PBE+D3(BJ) predicts that InTe (P-6m2) (+1.5% biaxial strain in the (0001) plane) has a lowest optical phonon at the zone centre (negative if imaginary) of 20.34 cm⁻¹.
PET-OMAD-S (machine-learned potential) predicts that Sn5Si9 (R3m, No. 160) has a lowest optical phonon at the zone centre (negative if imaginary) of 28.70 cm⁻¹.
PET-OMAD-S+D3(BJ) (machine-learned potential) predicts that Cd5S3Se2 (R3m) (+2% biaxial strain in the (0001) plane, other dimensions held) has a lowest optical phonon at the zone centre (negative if imaginary) of 24.62 cm⁻¹.
DFT (PBE) gives NbTaC (P3m1, No. 156) a lowest optical phonon at the zone centre (negative if imaginary) of 144.1 cm⁻¹.
Stillinger-Weber (force field) gives CdHg2Zn2S5 (Imm2) a lowest optical phonon at the zone centre (negative if imaginary) of 53.86 cm⁻¹.
DFT (PBEsol) predicts that AgNO3 (R-3c, No. 167) (cell parameters taken from NaNO3) has a lowest optical phonon at the zone centre (negative if imaginary) of -34.62 cm⁻¹, a mean electronic relative permittivity of 4.336 and a long-wavelength refractive index (mean over directions) of 2.082. In the lab, unstrained AgNO3 (Pbca) shows a refractive index of 1.744 (293 K).
MACE-MPA-0 (machine-learned potential) gives Hf2SiGeO8 (Pmmm, No. 47) a lowest optical phonon at the zone centre (negative if imaginary) of -76.75 cm⁻¹.
GFN1-xTB (tight binding) predicts that SiGe7 (Pmm2, No. 25) has a lowest optical phonon at the zone centre (negative if imaginary) of 60.26 cm⁻¹.
MACE-MPA-0 (machine-learned potential) predicts that a freestanding sheet of SnSSe has a lowest optical phonon at the zone centre (negative if imaginary) of -52.31 cm⁻¹.
DFT (PBEsol) gives RuFe3Si4 (R3, No. 146) ((0001) in-plane biaxial strain of +1%) a lowest optical phonon at the zone centre (negative if imaginary) of 185.1 cm⁻¹.
DFT (PBEsol) gives defect chalcopyrite CdGa2S4 a lowest optical phonon at the zone centre (negative if imaginary) of 81.34 cm⁻¹, a mean electronic relative permittivity of 6.099, a long-wavelength refractive index (mean over directions) of 2.470 and a birefringence (extraordinary less ordinary index) of -0.001. Measurements on it find an electronic permittivity of 6.2 (along c, 300 K) and a refractive index of 2.3 (in the basal plane).
DFT (PBEsol) predicts that rock-salt BaSe ((001) in-plane biaxial strain of -0.75%) has a lowest optical phonon at the zone centre (negative if imaginary) of 104.1 cm⁻¹ and a mean electronic relative permittivity of 5.625. When unstrained BaSe (rock-salt, Fm-3m) is measured, the electronic permittivity is 4.97.